We ran rev-vdW-DF2 on TiNAt (Pmmn, No. 59) and found that its lowest optical phonon at the zone centre (negative if imaginary) is 39.40 cm⁻¹.
We ran MVS on IrCr2SbO8 (Cmmm, No. 65) (using the IrCr2BiO8 cell parameters) (remark: doubtful) and found that its density of states within about 0.4 eV of the Fermi level is 0.221 states/eV per atom, its spin polarisation near the Fermi level is 91.67 % and its largest spin moment on one atom is 2.744 μB.
When Co3B2 (Imma, No. 74) (using the Ir3B2 cell parameters) is calculated with PBEsol, the net magnetic moment is 0.32 μB/atom.
When CaAgBi2 (P4/nmm, No. 129) is calculated with PET-MAD-S 1.6 (machine-learned potential), the bulk modulus is 45 GPa.
When Ti4Fe (I4/m) is calculated with LDA (remark: doubtful: it includes the strain energy of another functional's geometry), the formation energy is -0.17 eV/atom.
We ran PBEsol on HfNb3In2 (P1, No. 1) (-3% (001) biaxial strain) and found that its volume is 18.5 Å³/atom.
When ScGa2AlN4 (Pm, No. 6) is calculated with PBEsol, the mean electron effective mass is 0.28 m_e.
When Fe2Co2Pt5Au3 (Cm, No. 8) is calculated with r²SCAN, the formation energy is -0.10 eV/atom.
We ran HSE06 on CoRhNiAg (Cmm2, No. 35) (using the RuRhNiAg cell parameters) and found that its computed band gap is 0.00 eV.
We ran rVV10 on ScSbSeTe2 (R3m, No. 160) and found that its bulk modulus is 38 GPa.
We ran r²SCAN on Pd2TeSeS2 (P1, No. 1) (ordered P1 structure with 67% unlike-atom pairs) (remark: doubtful: it includes the strain energy of another functional's geometry) and found that its energy relative to the P21 order is 4.286 meV/atom.
When Al6N5As (R3, No. 146) (-0.5% (0001) biaxial strain) is calculated with HSE06, the computed band gap is 3.30 eV.
We ran r2SCAN+D3(BJ) on TaSn3Se8 (P-3m1, No. 164) (using the TaSn3S8 cell parameters) and found that its density of states within about 0.4 eV of the Fermi level is 0.171 states/eV per atom.
When Ti2RhAl5 (C2/m, No. 12) is calculated with HSE06, the formation energy is -0.47 eV/atom.
We ran rVV10 on CTe2 (carbon ditelluride) (Pbcn, No. 60) (at a pressure of 1 GPa) and found that its lowest optical phonon at the zone centre (negative if imaginary) is 13.28 cm⁻¹.
We ran r²SCAN on AgCu3Al3 (I4mm, No. 107) (using the AgCu3In3 cell parameters) and found that its density of states within about 0.2 eV of the Fermi level is 0.342 states/eV per atom.
When Sr2Ca2SiGe (Imma, No. 74) is calculated with MACE-MPA-0 (machine-learned potential), the formation energy is -0.49 eV/atom.
We ran r2SCAN+D3(BJ) on Mg3Bi2S2Cl8 (C2/m, No. 12) and found that its mean electron effective mass is 0.97 m_e.
We ran HSE06 on KNi2Se2 (I4/mmm, No. 139) (remark: doubtful: it relaxed to a cell whose proportions differ from the given one's by over 8%) and found that its density of states within about 0.2 eV of the Fermi level is 0.632 states/eV per atom.
When Bi2GeO5 (Cmc2_1, No. 36) (+1% (100) biaxial strain) is calculated with r²SCAN, the lattice constant a is 15.61 Å, the lattice constant b is 5.577 Å, the lattice constant c is 5.454 Å, the density is 7.982 g/cm³, the mean distance to the nearest neighbour is 1.960 Å and the shortest distance from O to its first shell of neighbours is 1.735 Å. In the lab, Bi2GeO5 (Cmc21) shows a = 15.667, b = 5.493, c = 5.376 Å (diffraction, on the paper's own axes).
We ran rSCAN on InGaWO6 (P-31c) and found that its mean electron effective mass is 1.45 m_e.
When SiSn (I-4, No. 82) (-0.8% (001) biaxial strain) is calculated with GLLB-SC, the hole mass (harmonic mean over directions) is 0.137 m_e.
We ran RPA@r2SCAN on Nb2C (diniobium carbide) (Pnnm, No. 58) and found that its formation energy is -0.58 eV/atom. When Nb2C (α, orthorhombic) is measured, the formation enthalpy is -186.3 kJ/mol.
When CrB-type VB (Cmcm) (-2.25% uniaxial strain along [100], other dimensions held) is calculated with SevenNet-0 (machine-learned potential), the energy relative to the unstrained cell is 4.812 meV/atom and the uniaxial stress, positive in tension is -7.762 GPa.
We ran LDA (VWN) on TiZnCd2 (P4/mmm, No. 123) and found that its density of states within about 0.2 eV of the Fermi level is 0.897 states/eV per atom and its mean Fermi velocity is 3.254 10⁵ m/s.
When Ba2OTe (P4/nmm, No. 129) (-2% (001) biaxial strain) is calculated with HSE06, the volume is 31.1 Å³/atom. In experiments on unstrained Ba2OTe (P4/nmm), the volume is 31.49 Å³/atom (200 K, diffraction).
We ran PBEsol on ZrSnSi2O8 (I-4, No. 82) (+3% (001) biaxial strain) and found that its volume is 10.1 Å³/atom.
We ran PBEsol on PtCo4Ni3 (P3m1, No. 156) (remark: without LO-TO splitting) and found that its highest zone-center phonon frequency is 299 cm-1.
We ran HSE06 on anhydrous copper nitroprusside (FeCuC5N6O) and found that its volume is 19.9 Å³/atom.
When C6Al2Cl10N2S4 (P-1, No. 2) is calculated with r2SCAN+D3(BJ) (remark: doubtful), the mean electron effective mass is 2.13 m_e.
When COS (carbonyl sulfide) (R3m, No. 160) (+1% (10-10) biaxial strain) is calculated with LDA (remark: doubtful), the hole mass (harmonic mean over directions) is 3.000 m_e.
When MgCdPd4Ga2 (P4/mmm, No. 123) is calculated with HSE06, the density of states within about 0.2 eV of the Fermi level is 0.347 states/eV per atom.